InS (C2/m) by r²SCAN+D4 => volume 23.9 Å³/atom [expt.: InS (Pnnm): volume = 23.29 Å³/atom (diffraction)]
TiSn3S7Se, neutral Se-on-S antisite (site 3 of 5) in a sheet, 36-atom cell, from the pure elements by SCAN (remark: doubtful: it includes the strain energy of another functional's geometry) => formation energy 0.22 eV
Sn3SeTe2 (P-3m1), Br substituting for Se, 1 in 4 by PBEsol => lattice constant a 4.408 Å, lattice constant c 10.67 Å, mean distance from the doped site to its 6 nearest neighbours 3.129 Å, change in volume per atom 2.067 %
CuAu-I-type GaAs₀.₅Sb₀.₅ by B3LYP => calculated band gap 0.00 eV [expt.: GaAs0.5Sb0.5 (alloy, F-43m): band gap = 0.81 eV]